First-principles data

RbC8 [P6/mmm] by r²SCAN -> D_calc 2.48 g cm⁻³, formation energy ΔE_cp relative to the most competing phases 5 meV atom⁻¹, cohesive energy 6.90 eV/atom, DOS at the Fermi level 0.24 per eV per atom
yellow HgI2 [Cmc21] by HSE06+D3 -> theoretical minimum vertical gap between the valence and conduction bands 2.84 eV, D_calc 6.73 g cm⁻³, formation energy ΔE_cp relative to the most competing phases 14 meV atom⁻¹; vs measured: density = 6.094 g/cm³ (β (yellow, orthorhombic)); HgI2 (tetragonal, P42/nmc): band gap = 2.13 eV (300 K, direct)
CsAlGeSe4 [I-4] by r2SCAN+rVV10 (remark: without LO-TO splitting) -> top zone-centre optical mode 403 cm^-1
double perovskite Ba2ScSbO6 by HSE06 -> theoretical minimum vertical gap between the valence and conduction bands 5.48 eV; vs measured: band gap = 4.2 eV (powder, diffuse reflectance)
cesium uranium zirconium oxide Cs2UZrO6 [Fm-3m] by LDA -> static dielectric constant ε_0 39
CaZnGa4 intermetallic [P-6m2] by PBE -> D_calc 5.22 g cm⁻³, formation energy ΔE_cp relative to the most competing phases 117 meV atom⁻¹, cohesive energy 2.44 eV/atom, DOS at the Fermi level 0.40 per eV per atom
actinium gallium rhodium oxide Ac2GaRhO6 [R-3], temperature: 300 by r²SCAN -> Γ_4ph/Γ_total of heat-carrying phonons at 300 K (r2SCAN, BTE) 18 %, thermal-conductivity-weighted median phonon mean free path at 300 K from r2SCAN BTE calculations 2.0 nm
Li2IrPd [R-3m] by PBEsol -> resistivity of a square wire of width 8 nm at 300 K 9.6 micro-ohm cm
Hg2SO4 [P2/c] by r²SCAN -> net spin moment 0.0 μB/atom
palladium platinum aluminum iodide Pd4PtAlI2 [I4/mmm] by r2SCAN+rVV10 -> V/N 20 Å³/atom
B2 KCl [Pm-3m] by r2SCAN+rVV10 -> V/N 26 Å³/atom; vs measured: KCl (Fm-3m): volume = 30.94 Å³/atom (diffraction)
barium magnesium cadmium arsenide Ba3Mg4Cd2As6 [P31m], temperature: 300, bands: hse06, carriers: electrons, doping: 19 by r2SCAN's bands fitted to HSE06's (with spin-orbit coupling) -> HSE06 band gap of the underlying bands, including spin–orbit coupling 1.50 eV
3R-ZrCl2 [R3m] by Boltzmann transport at a constant relaxation time (r2SCAN's bands fitted to HSE06's, with spin-orbit coupling) -> p-type conductivity mass at 600 K and a doping level of 10²⁰ cm⁻³ 0.69 mₑ, p-type Seebeck coefficient S (CRTA, p = 10²⁰ cm⁻³, T = 600 K) 254 μV K⁻¹, n-type PF_best/PF_worst at 600 K and the optimal doping for the best axis 1.1, p-type power factor anisotropy at 600 K (best-axis peak over worst-axis value at the same doping) 90.2, complexity factor (n-type, 10²⁰ carriers/cm³, 600 K) 4.5, p-type Fermi surface complexity factor N_v*K* at 10²⁰ cm⁻³ and 600 K 3.6
barium platinum selenide BaPtSe [Cmcm] by HSE06 -> E_f -1.3 eV/atom
GeF3 [R-3] by r2SCAN, at 0 K, by one route -> P_s 0.0 μC/cm²
CaGa2Br5Cl [P212121] by r²SCAN -> E_f -1.4 eV/atom
NbZn2Ga [I4/mmm] by r²SCAN -> theoretical E_g 0.0 eV
SrCd2Al2 intermetallic [I4/mmm] by r2SCAN+rVV10 -> E_f -0.2 eV/atom
RbNH2SO3 [Cm] by r²SCAN -> net spin moment 0.0 μB/atom
o-P2O5 by HSE06 -> static dielectric constant ε_0 4
AgNO3 [R3m] by r2SCAN+rVV10 -> D_calc 4.79 g cm⁻³, formation energy ΔE_cp relative to the most competing phases 19 meV atom⁻¹, cohesive energy 3.62 eV/atom; vs measured: AgNO3 (Pbca): density = 4.352 g/cm³ (given as specific gravity)
Ac2SnTe4Se3 [Amm2] by r2SCAN+rVV10 -> D_calc 7.08 g cm⁻³, formation energy ΔE_cp relative to the most competing phases 47 meV atom⁻¹, cohesive energy 4.15 eV/atom, DOS at the Fermi level 0.18 per eV per atom
NaBi intermetallic [P4/mmm] by r²SCAN -> E_f -0.4 eV/atom; vs measured: formation enthalpy = -15.6 kcal/mol, or -0.338 eV/atom (298 K)
K2SrIr intermetallic [P-3m1] by r²SCAN (remark: the magnetic order is undecided) -> net spin moment 0.0 μB/atom
ordered Ba0.5Sr0.5O [I41/amd] by r²SCAN -> V/N 19 Å³/atom
mercury bromide HgBr [I4/mmm] by r²SCAN -> average electron effective mass 0.35 mₑ
SrSiH6 [R-3m], temperature: 600, doping: 21 by r2SCAN's bands with HSE06's correction to the gap (with spin-orbit coupling) -> theoretical E_g with SOC (negative values indicate band overlap) 2.98 eV
YBi(BO3)2 [R32] by r²SCAN -> E_f -2.6 eV/atom
Wadsley–Roth Nb9O21(PO4) [I-4] by r2SCAN with independent particles and HSE06's gap, at long wavelengths -> independent-particle birefringence Δn in the long-wavelength limit 0.020, long-wavelength refractive index (IPA) 2.15
Rb2ZnGeSe4 [I-4] by r²SCAN -> E_f -1.0 eV/atom
Th2CH3 [R-3m] by r²SCAN -> E_f -0.5 eV/atom
zinc phosphide ZnP4 [P41212] by r²SCAN -> DOS effective mass of electrons m_de 2.86 mₑ, smallest principal value of the conduction-band effective mass tensor 1.30 mₑ, m*_e along the heaviest axis 2.10 mₑ, splitting between the lowest and next conduction bands at the conduction band minimum 0.14 eV, hole density-of-states effective mass 4.03 mₑ, m_h* along the lightest direction 1.03 mₑ